According to r2SCAN+U, LaMoO4 (P21/c) has an OH adsorption free energy of -0.32 eV. At the r2SCAN level, Ni8Cu2Te9 (P4) shows an incompressibility of 19 GPa. According to r2SCAN, Al7Pd16Hf6 (Fm-3m) has a calculated bandgap energy of 0.00 eV. At the r2SCAN level, Ga23Ru8Mg (C2/m) shows an enthalpy of formation of -0.38 eV/atom. According to r2SCAN, MoY2Ba3O9 (P-1) has a density of 5.96 g/cm³ and a cohesive energy of 6.21 eV/atom. At the r2SCAN+rVV10 level, InLaTe (P4/nmm) shows a net spin moment of 0.00 μ_B/atom. According to r2SCAN, the (001) face of Ti9Hf3Na4N16 (P1) has a surface energy of 1.06 J m⁻². At the r2SCAN level, a neutral O vacancy in MgZn4Al10O20 (R3m) shows a total magnetic moment change ΔM upon vacancy formation of 0.00 μ_B. At the r2SCAN level, Mg11GeSe8S4 (R-3m) shows an enthalpy of formation of -1.39 eV/atom. According to r2SCAN, Zr7C6 (C2/m) has a net spin moment of 0.00 μ_B/atom. According to r2SCAN, from the Fermi surface, Co3Fe5 (Im-3m) has an average plasma frequency of 6.13 eV. According to r2SCAN, the (111) face of Rh2Os3NiTa2 (P-4m2) (no spin) has an E_vac − EF of 4.58 eV. At the r2SCAN+U level, PdNi2Ba3O9 (P63/mmc) shows a V/N of 13.8 Å³ per atom. According to r2SCAN, the (001) surface of Na3SbO (P-1) has an E_vac − E_VBM of 2.50 eV. According to HSE06, Sn2Rb4Te7 (C2/c) has a calculated minimum vertical gap between the valence and conduction bands of 1.84 eV. At the r2SCAN level, Pd37Se30 (Pm-3m) shows a V/N of 18.5 Å³ per atom. According to r2SCAN, CaY4N4 (I4/m) has a density of 4.96 g/cm³, an energy above the lowest-energy combination of other phases of 100 meV per atom, a cohesive energy of 5.83 eV/atom and a DOS at the Fermi level of 0.22 per eV per atom. At the HSEsol level, N3H12MgZn4Ga2F15 (C2) shows a calculated bandgap energy of 5.46 eV. At the DD-r2SCANH with spin-orbit coupling level, Ga2SrTe4 (I422) shows a calculated bandgap energy of 0.91 eV. Measurements on Ga2SrTe4 (I4/mcm) find a band gap of 0.93 eV (powder, 295 K, diffuse reflectance). At the r2SCAN level, RuY6O12 (R-3) (remark: the magnetic order is undecided) shows a net spin moment of 0.11 μ_B/atom. At the r2SCAN level, the (103) face of Ru2ThGe2 (I4/mmm) shows an E_vac − EF of 4.09 eV. According to r2SCAN, MoTiN2 (P-6m2) has a net spin moment of 0.00 μ_B/atom. At the HSE06 level, TiSrBaO4 (Pnma) shows a calculated bandgap energy of 3.46 eV. At the r2SCAN level, the (0001) surface of YHf2N3 (P-3m1) shows an E_vac − EF of 3.61 eV.